- MoSe6W (Pmma, #51): optB88-vdW V/N 34 Å³ per atom
- GeSi2Ti2Zr (Cmmm, #65), under 10 GPa: PBEsol V/N 15 Å³ per atom
- NiO6Sr2Te (I4/m, #87), under uniaxial strain of -1% in the [001] direction: MACE-MPA-0 (machine-learned potential) (remark: not the ground state) V/N 13 Å³ per atom; vs experiment: unstrained NiO6Sr2Te (C2/m): volume = 12.34 Å³/atom (diffraction)
- B2Fe5Si (I4/mcm, #140), (001)-plane biaxial strain: -0.8%: PET-OMat-S (machine-learned potential) V/N 10 Å³ per atom